DFT results

bcc tantalum | PBEsol | density of states within about 0.4 eV of the Fermi level: 1.274 states/eV per atom | Drude plasma energy (mean over directions): 9.073 eV | resistivity times mean free path, ρλ (mean over directions): 4.137 10⁻¹⁶ Ω m² [measured: plasma energy 7.2 eV (295 K, Drude fit)]
Hf4CN3 in C2/m | MS2 (remark: doubtful: it includes the strain energy of another functional's geometry) | formation energy: -1.69 eV/atom
antimony(III) telluride, nanosheet | r2SCAN | electron affinity: 4.06 eV
molybdenum ditelluride, nanosheet, two layers, parallel, Te over a hollow | vdW-DF-cx (remark: doubtful) | electron affinity: 3.90 eV